{"formula": "CrAl3", "sg": "I4/mmm", "case": "+1% uniaxial strain along [001]", "xc": "DFT-r2SCAN", "remark": "not the ground state; doubtful", "volume per atom [Å³/atom]": 14.8}
{"formula": "Zn2GaBiO6", "sg": "R3", "xc": "MACE-MPA-0 (machine-learned potential)", "volume per atom [Å³/atom]": 11.6}
{"formula": "C16H11BrO", "sg": "P21/c", "xc": "r2SCAN+D3(BJ)", "remark": "doubtful: the cell isn't fully relaxed", "volume per atom [Å³/atom]": 10.3, "experiment": "volume 10.64 Å³/atom (153 K, diffraction)"}
{"formula": "CaTl2Se2O8", "sg": "R-3m", "xc": "SevenNet-0 (machine-learned potential)", "volume per atom [Å³/atom]": 17.9}
{"formula": "TiPt2CoGe2", "sg": "P-6m2", "case": "at 6 GPa", "xc": "DFT-HSE06", "remark": "doubtful", "volume per atom [Å³/atom]": 14.4}
{"formula": "C10H16N2Se2", "sg": "P-1", "case": "at 1 GPa", "xc": "HSE06+D3", "volume per atom [Å³/atom]": 9.8}
{"formula": "Hf3TiC2S2", "sg": "P-3m1", "case": "P-3m1 order with 20% unlike pairs", "xc": "DFT-r2SCAN", "volume per atom [Å³/atom]": 14.2}
{"formula": "C12H12N2Te2", "sg": "P-1", "case": "at 1.5 GPa", "xc": "HSE06+D3", "volume per atom [Å³/atom]": 10.5, "experiment": "C12H12N2Te2 (P-1) at ambient pressure: volume 11.63 Å³/atom (93 K, diffraction)"}